Crystal  Symmetry  Theory  Result  experiment
O2SSc2  P63/mmc, #194  HSE06 hybrid DFT  theoretical band gap Eg 3.20 eV  -
Cd2PSbSr  P21/m, #11  r²SCAN+rVV10, averaged at 300 K  average hole effective mass 0.22 mₑ  -
Ba2LaLiPb2  P-4m2, #115  r²SCAN with spin-orbit coupling  signed inversion gap at the r2SCAN level (positive if normal, negative if inverted) -0.14 eV  -
GaO3Sb  R3m, #160  r²SCAN+rVV10  frequency of the lowest Γ-point optical mode 190 cm⁻¹; highest zone-centre phonon wavenumber with the longitudinal-optical (LO) correction 692 cm⁻¹  -
LaCuSi  P63/mmc  r²SCAN+rVV10  atomic volume 21.3 Å3/atom  volume = 21.41 Å³/atom (diffraction)
Bi5Hg2Li5  P4mm, #99  r²SCAN+rVV10  heat of formation -0.30 eV per atom  -
Mo12P7Zr2  P-6, #174  DFT (PBEsol)  total magnetic moment per atom 0.00 μB/atom  -
Ba2Sr  Cmmm, #65  isotropic Eliashberg theory in PBEsol  superconducting critical temperature Tc from the isotropic Eliashberg equations 0.0 K  -